Computed values

| Crystal | Space group | lab value | Method | Volume [Å³/atom] |
|---|---|---|---|---|
| LaMnGe | P4/nmm, #129 | - | GGA-PBE | 22.2 |
| Ca<sub>2</sub>YN<sub>2</sub> | R-3m, #166 | - | r²SCAN | 20.1 |
| Sr3P4 | Fdd2 | volume 25.90 Å³/atom (diffraction) | r²SCAN | 26.1 |
| GdSiCl | P-3m1, #164 | - | r²SCAN+rVV10 | 23.1 |
| MgIn | P-6m2, #187 | MgIn (P4/mmm): volume 23.03 Å³/atom (diffraction) | r²SCAN | 23.6 |
| K<sub>2</sub>PbMnSe<sub>4</sub> | I-42m, #121 | - | r²SCAN | 28.6 |
| gittinsite (CaZrSi<sub>2</sub>O<sub>7</sub>) | - | volume 12.38 Å³/atom (diffraction) | HSE | 12.4 |
| Rb<sub>2</sub>PtS<sub>5</sub> | P2<sub>1</sub>/m, #11 | - | r²SCAN+rVV10 | 24.7 |